1. In6AlP3Sb4 (space group R3m): PET-OMat-S (machine-learned potential) G$_{H}$ 22.03 GPa, E$_{VRH}$ 56.69 GPa, C11 77.50 GPa, C12 28.72 GPa, C13 24.59 GPa, C33 87.78 GPa
2. lonsdaleite (carbon): rev-vdW-DF2 G$_{H}$ 522.2 GPa, E$_{VRH}$ 1119 GPa, ΔE relative to R$\bar{3}$m 61.29 meV/atom, Poisson's ratio (Voigt–Reuss–Hill average) 0.071, empirically estimated Vickers hardness 78.86 GPa; vs experiment: C (diamond, Fd-3m): shear modulus 535 GPa (isotropic average), Young's modulus 1000 GPa (298 K), Poisson's ratio 0.07 (CVD), Knoop hardness 7000 kgf/mm², or 68.65 GPa (natural)
3. RhAgCu$_{2}$ (space group Pmm2): PET-OMat-S (machine-learned potential) G$_{H}$ 44.05 GPa, E$_{VRH}$ 119.5 GPa, Poisson's ratio (Voigt–Reuss–Hill average) 0.356, polycrystalline longitudinal elastic wave velocity v$_{l}$ 4.450 km/s, transverse wave speed c$_{T}$ in a polycrystalline solid 2.105 km/s, θ$_{D}$^el 291.8 K
4. Ga$_{3}$P$_{2}$As (space group Imm2): DFT-PBEsol G$_{H}$ 49.79 GPa, E$_{VRH}$ 123.6 GPa, Poisson's ratio (Voigt–Reuss–Hill average) 0.242, empirically estimated Vickers hardness 7.518 GPa, polycrystalline longitudinal elastic wave velocity v$_{l}$ 5.646 km/s
5. TaVN$_{2}$ (space group P$\bar{6}$m2): PET-OMAD-S (machine-learned potential) G$_{H}$ 215.4 GPa, E$_{VRH}$ 525.1 GPa, C11 577.0 GPa, C12 159.4 GPa, C13 148.6 GPa, C33 749.6 GPa
6. Zn4SeO7 (space group F-43m), on the lattice of Zn4TeO7: PET-MAD-S 1.6 (machine-learned potential) G$_{H}$ 35.80 GPa, E$_{VRH}$ 95.78 GPa, C11 120.0 GPa, C12 87.63 GPa, C44 60.43 GPa, Poisson's ratio (Voigt–Reuss–Hill average) 0.338
7. Cs$_{2}$Pb$_{2}$Cl$_{3}$Br$_{3}$ (space group Pmmm): PET-MAD-S 1.6 (machine-learned potential) G$_{H}$ 9.20 GPa, E$_{VRH}$ 24.22 GPa, E − E(P$\bar{4}$m2 ordering) -6.435 meV/atom, Poisson's ratio (Voigt–Reuss–Hill average) 0.316, polycrystalline longitudinal elastic wave velocity v$_{l}$ 2.805 km/s, transverse wave speed c$_{T}$ in a polycrystalline solid 1.455 km/s
8. In3AlP3Sb (space group Amm2): DFT-PBE G$_{H}$ 29.99 GPa, E$_{VRH}$ 76.32 GPa, Poisson's ratio (Voigt–Reuss–Hill average) 0.272, empirically estimated Vickers hardness 4.529 GPa, polycrystalline longitudinal elastic wave velocity v$_{l}$ 4.632 km/s
9. In5P3As2 (space group R3m): GFN1-xTB (tight binding) G$_{H}$ 19.71 GPa, E$_{VRH}$ 53.40 GPa, C11 92.06 GPa, C12 49.02 GPa, C13 43.01 GPa, C33 97.26 GPa
10. ScAlO3 (space group R-3), R3 order with 36% unlike pairs: rigid-ion Morse (force field) G$_{H}$ 79.45 GPa, E$_{VRH}$ 213.8 GPa, highest Γ-point phonon frequency of the simulation cell 870.8 cm-1, E − E(R3c ordering) 39.90 meV/atom, Poisson's ratio (Voigt–Reuss–Hill average) 0.345, polycrystalline longitudinal elastic wave velocity v$_{l}$ 9.264 km/s; vs experiment: ScAlO3 (Pnma): longitudinal speed of sound 9.25 km/s (polycrystal, bulk density 4.15 g/cm3); ScAlO3 (perovskite, Pnma): shear modulus 140 GPa (isotropic aggregate value)
11. germanium-I, P = 8 GPa: PBE+D3(BJ) G$_{H}$ 53.27 GPa, E$_{VRH}$ 135.9 GPa, C11 150.2 GPa, C12 76.34 GPa, C44 68.12 GPa; vs experiment: Ge (Fd-3m): shear modulus 54.5 GPa (isotropic aggregate from single-crystal elastic constants), Young's modulus 131.6 GPa (isotropic aggregate from single-crystal data); Ge (Fd-3m) at ambient pressure: C11 128.8 GPa (300 K), C12 48.23 GPa (single crystal, 298 K), C44 66.7 GPa (300 K)
12. cadmium(II) sulfide (space group P6$_{3}$mc), fixed CdSe cell: SevenNet-l3i5 (machine-learned potential) G$_{H}$ 17.90 GPa, E$_{VRH}$ 44.25 GPa, C11 52.57 GPa, C12 17.58 GPa, C13 13.24 GPa, C33 58.05 GPa; vs experiment: unstrained CdS (P63mc): C11 90.7 GPa, C33 93.8 GPa; unstrained CdS (hexagonal, P63mc): shear modulus 15 GPa (293 K, polycrystal average from single-crystal data), Young's modulus 42 GPa (293 K, polycrystal average from single-crystal data), C13 46.38 GPa (single crystal); unstrained CdS (wurtzite, P63mc): C12 52.08 GPa (single crystal, 300 K, adiabatic)
13. Zr$_{7}$NiSi$_{8}$ (space group Pm): MACE-MPA-0 (machine-learned potential) G$_{H}$ 74.04 GPa, E$_{VRH}$ 185.8 GPa, Poisson's ratio (Voigt–Reuss–Hill average) 0.255, polycrystalline longitudinal elastic wave velocity v$_{l}$ 6.366 km/s, transverse wave speed c$_{T}$ in a polycrystalline solid 3.650 km/s, θ$_{D}$^el 467.5 K
14. CuAu-ordered GaAs$_{0.5}$Sb$_{0.5}$: PET-MAD-S 1.6 (machine-learned potential) G$_{H}$ 35.05 GPa, E$_{VRH}$ 87.00 GPa, C11 109.2 GPa, C12 18.96 GPa, C13 39.98 GPa, C33 87.87 GPa
15. Hg3Zn2Se2Te3 (space group R3m): Stillinger-Weber (force field) G$_{H}$ 17.71 GPa, E$_{VRH}$ 47.50 GPa, C11 70.33 GPa, C12 36.63 GPa, C13 37.47 GPa, C33 86.70 GPa
16. Cd5Se4Te (space group I-4m2): PET-MAD-S 1.6 (machine-learned potential) G$_{H}$ 15.55 GPa, E$_{VRH}$ 41.85 GPa, C11 70.74 GPa, C12 26.63 GPa, C13 39.10 GPa, C33 56.18 GPa